NbWSi2C4 (P3m1) by GGA-PBEsol → electronic density of states near the Fermi level (within about 0.2 eV) 0.353 states/eV per atom, shear modulus (VRH average) 56.85 GPa, Hill Young's modulus EH 157.1 GPa, elastic tensor component C11 367.4 GPa, elastic tensor component C12 123.9 GPa, elastic tensor component C13 141.0 GPa
Nb7Au (P4/mmm) by HSE → electronic density of states near the Fermi level (within about 0.2 eV) 0.614 states/eV per atom
thortveitite-type Sc2Si2O7, at 3 gigapascals by r²SCAN (remark: without LO-TO splitting) → top zone-centre optical mode 1179 1/cm
BeHg3TeS3 (R3m) by GGA-PBEsol → bulk modulus B0 57 GPa
La4GeP (P4/mmm) by GGA-PBEsol → resistivity ρ at 300 K 39.4 μΩ cm
Ta4Au (I4/m), +1% (110) biaxial strain by GGA-PBEsol → theoretical energy band gap 0.00 eV
AgHg2LuSe2S2 (Cm) by r2SCAN+SOC → atomic volume 27.2 Å^3/atom
FrCsTiCl6 (F-43m) by HSE (remark: without LO-TO splitting) → top zone-centre optical mode 327 1/cm
TlBiS2 (R-3m), at 2 gigapascals by r²SCAN (remark: doubtful) → relative permittivity εr (electronic contribution, averaged over directions) 13.55, average lattice thermal conductivity at room temperature 1.633 W m-1 K-1, κ_lat ⊥ c at room temperature 1.747 W m-1 K-1, κph ∥ c at room temperature 1.404 W m-1 K-1, direction-averaged lattice contribution to the thermal conductivity at room temperature with every element isotopically pure 1.634 W m-1 K-1, mean long-wavelength refractive index 3.681 [experimental value: TlBiS2 (R-3m) at ambient pressure: thermal conductivity 0.875 W/(m K) (300 K)]
MgPd2Ga (P63/mmc) by GGA-PBEsol → resistivity ρ at 300 K 9.1 μΩ cm
ordered AuBr0.5I0.5 (P-421m), +1% uniaxial strain parallel to [110] by DD-r2SCANH+SOC → theoretical energy band gap 2.73 eV
SrZrP2O8 (C2/m), cell parameters taken from SrZrAs2O8 by HSE → theoretical energy band gap 5.67 eV
AgPdSn (Amm2) by HSE (remark: doubtful: it includes the strain energy of another functional's geometry) → ΔHf -0.31 eV atom⁻¹
Ti4CN3 (Amm2) by HSE → atomic volume 9.9 Å^3/atom
Co4Al4Si3Ge (I4mm) by r²SCAN → ΔHf -0.35 eV atom⁻¹
MgZnGa (F-43m) by AM05 → lowest zone-centre optic mode frequency (negative when imaginary) 154.9 1/cm